Calculated properties

Compound  Space group  System  Theory  Remark  Result  measured
TaWMo6  Pm  +1% biaxial strain in the (001) plane  DFT-PBEsol  -  volume per atom 15.8 Å³/atom  -
Pt3SSe5  P3m1  -1% uniaxial strain along [11-20]  rev-vdW-DF2  -  volume per atom 20.9 Å³/atom  -
Ni-Cu compound NiCu₃  Pmmm, no. 47  -  DFT-PBE  -  longest Cu bond length in the first coordination shell 2.594 angstrom  -
Mn-Fe compound MnFe₃  P4/mmm, no. 123  -  DFT-PBEsol  -  volume per atom 10.7 Å³/atom  -
Co5SbO12  C2/m  +2.25% shear strain between [010] and [001]  DFT (LDA)  -  density of states within about 0.4 eV of the Fermi energy 0.704 states/eV per atom; spin polarization P close to the Fermi level -48.23 %; maximum local spin moment 0.509 μ_B  -
B-Ta₂O₅  -  +1.2% biaxial strain in the (001) plane  DFT-PBEsol  doubtful  conduction-band effective mass 2.09 m0  -
In2B3N5  Fmm2  at 1 GPa  vdW-DF-cx  -  conduction-band effective mass 0.47 m0  -
cesium iron sulfide (CsFeS₂)  Immm, no. 71  +1.5% uniaxial strain along [010]  DFT-PBE  doubtful: it relaxed to a cell whose proportions differ from the given one's by over 8%  volume per atom 30.1 Å³/atom  unstrained CsFeS2 (Immm): volume = 28.79 Å³/atom (diffraction)
magnesium cadmium zinc selenide (MgCdZnSe₃)  P3m1, no. 156  -  DFT-PBEsol  -  computed energy gap 0.00 eV  -
AlBN₂  P3m1, no. 156  -3% uniaxial strain along [11-20], other dimensions held  PET-MAD-S 1.6 (machine-learned potential)  -  strain energy per atom 11.36 meV per atom; stress along the uniaxial loading direction (positive for tension) -15.35 GPa  -
potassium mercury oxide (K₂HgO₂)  I4/mmm, no. 139  -3% biaxial strain in the (110) plane  HSE06@PBE  -  computed energy gap 3.50 eV  -
magnesium copper arsenide (Mg₃Cu₃As₄)  P-43m, no. 215  -  DFT-PBE  -  E_f -0.13 eV per atom  -
barium indium vanadium oxide (Ba₂InVO₆)  P4/mmm, no. 123  -  DFT-PBEsol  -  density of states within about 0.2 eV of the Fermi energy 0.084 states/eV per atom  -
24R-SiC  R3m, no. 160  +0.5% biaxial strain in the (0001) plane  DFT-PBEsol  -  a 3.096 angstrom; length of lattice vector c 60.38 angstrom; ρ_calc 3.187 g/cm^3; mean nearest-neighbour distance 1.891 angstrom; shortest Si nearest-neighbour distance 1.890 angstrom; longest Si bond length in the first coordination shell 1.895 angstrom  unstrained SiC (21R, R3m): a = 3.073, c = 52.78 Å; unstrained SiC (phase not stated): density = 3.2 g/cm³ (fibre)
Ti₂N₂FBr  Pmm2, no. 25  -  PBE+D3(BJ)  doubtful  directionally averaged hole effective mass (harmonic mean) 0.305 m0  -
thallium barium copper oxide (Tl₂Ba₂CuO₆)  I4/mmm, no. 139  +1.5% biaxial strain in the (100) plane  DFT (LDA)  -  strain energy per atom 3.629 meV per atom; avg. in-plane stress (+ = tension) 2.482 GPa  -
K₂Pb₂PSb  P3m1, no. 156  -  rev-vdW-DF2  -  lowest Γ-point phonon frequency excluding acoustic modes (imaginary reported as negative) 30.52 cm-1  -
Ti-Al-Cu compound Ti₂AlCu  P4/mmm, no. 123  -  DFT-PBEsol  -  volume per atom 14.7 Å³/atom  -
MgFBr  P6₃/mmc, no. 194  +2.4% uniaxial strain along [1-100], other dimensions held  DFT-PBEsol  -  directionally averaged hole effective mass (harmonic mean) 1.604 m0; strain energy per atom 1.282 meV per atom; stress along the uniaxial loading direction (positive for tension) 0.936 GPa  -
Ge₂ZrSiN₄  I-4, no. 82  -  DFT-PBE  -  E_f -0.29 eV per atom  -
SnGe₃Si₂N₈  Pm, no. 6  +3% shear strain between [001] and [010]  DFT-PBE  -  mean nearest-neighbour distance 1.802 angstrom; shortest N nearest-neighbour distance 1.702 angstrom; longest N bond length in the first coordination shell 2.033 angstrom  -
ZnTe  F-43m  -1.6% uniaxial strain along [001]  PET-OMAD-S (machine-learned potential)  -  strain energy per atom 0.815 meV per atom; stress along the uniaxial loading direction (positive for tension) -0.593 GPa  -
Li-Mg-Pt compound LiMgPt₄  P-6, no. 174  -  MACE-MPA-0 (machine-learned potential)  -  lowest Γ-point phonon frequency excluding acoustic modes (imaginary reported as negative) 63.74 cm-1  -
SbNbS₄  P-6m2, no. 187  -  rVV10  -  bulk modulus B0 44 GPa  -